Simulation summary

With r²SCAN, we obtain for BAl2As2Sb (space group I-4m2) a computed min. direct gap of 0.556 eV.

In experiments on Al0.75Ga0.25N (alloy, wurtzite, P63mc), the band gap is 5.25 eV (film, 300 K, deep-UV photoluminescence). Calculations on GaAl3N4 (space group I-42m) (-4.5% biaxial strain in the (100) plane, other dimensions held) with GGA-PBE yield a computed min. direct gap of 3.323 eV.

Calculations on H4Na2Pt (space group I4/mmm, #139) ((001) in-plane biaxial strain of +2%) with GGA-PBE yield a computed min. direct gap of 2.231 eV.

In the lab, unstrained ZnSe (zincblende, F-43m) shows a band gap of 2.67 eV. Calculations on zincblende zinc selenide (+2% strain along [001], no Poisson relaxation) with GW (G0W0 from PBE) yield a computed min. direct gap of 2.236 eV.

Experimentally, ZnS (2H, P63mc) at ambient pressure has a band gap of 3.91 eV (2 K, gap at Gamma). Calculations on wurtzite zinc sulfide (space group P63mc, #186) (at 16 GPa) with GW (G0W0 from PBEsol) yield a computed min. direct gap of 4.096 eV.

With GGA-PBEsol, we obtain for Al2GaN4Sc (space group P4mm, #99) (uniaxial [001] strain of +1%) a computed min. direct gap of 0.680 eV.

Experimentally, LiZnAs (F-43m) at ambient pressure has a band gap of 1.5 eV (direct). With PBEsol+U, we obtain for half-Heusler lithium zinc arsenide (at 12 GPa) a computed min. direct gap of 1.773 eV.

With B3LYP, we obtain for alpha-GeTe (space group R3m) a computed min. direct gap of 1.239 eV.